Calculated properties

According to the RPA on formation and cohesion (on r2SCAN's orbitals), orthorhombic PO2F [P212121] has a cohesive energy in the random-phase approximation of 4.51 eV per atom and a random-phase-approximation (RPA) formation energy of -2.26 eV per atom.
At the r2SCAN level, Sr2InSbO6 [P21/c] shows a net magnetic moment μ of 0.00 μ_B/atom.
When HfO2 (P21/c) is measured, the volume is 11.53 Å³/atom (diffraction). At the r2SCAN level, orthorhombic HfO2 [Pmn21] (no spin) shows a volume of 11.1 Å^3/atom.
At the PET-MAD, harmonic, on a structure that the potential relaxed and DFT didn't level, monoclinic Mg4SnB2 [Cm] shows a frequency of the softest zone-centre optic mode with a machine-learning interatomic potential (negative when imaginary) of 29 cm-1, a maximum phonon frequency at Γ from a machine-learned interatomic potential (no NAC) of 690 cm-1, a lowest phonon frequency at cell-doubling wavevectors from a machine-learning potential (negative if imaginary) of 16 cm-1, a most negative phonon frequency (MLIP, 0 if no imaginary modes) of 0 cm-1, a highest phonon wavenumber calculated with a machine-learning force field of 693 cm-1 and a first moment of the normalised phonon DOS from a machine-learned potential of 273 cm-1.
According to HSE06, tetragonal LiBe4P3 [I-4m2] has a computed bandgap of 1.39 eV.
According to r2SCAN+rVV10, Ga(CO3)F [P21/m] has a volume of 10.4 Å^3/atom.
At the G0W0 with the Bethe-Salpeter equation (from r2SCAN) level, orthorhombic SrHgNb2O7 [Imma] shows a lowest G₀W₀-BSE excitation energy at Q = 0 of 3.85 eV and a computed electron–hole binding energy counted in the optical gap E_opt of 0.59 eV.
According to r2SCAN, tetragonal Ti2RuO6 [I41/amd] has a computed bandgap of 0.00 eV.
At the r2SCAN level, monoclinic Ba3Mn3O7 [Cc] shows an energy relative to competing phases of 39 meV per atom.
At the r2SCAN level, monoclinic LaIn3O6 [P21/m] shows a net magnetic moment μ of 0.00 μ_B/atom.
At the r2SCAN level, orthorhombic MgZn2Se3 [Imm2] shows a formation energy of -1.04 eV per atom.
At the HSE06 with spin-orbit coupling level, monoclinic BiInS2 [P21/m] shows a computed bandgap of 0.00 eV.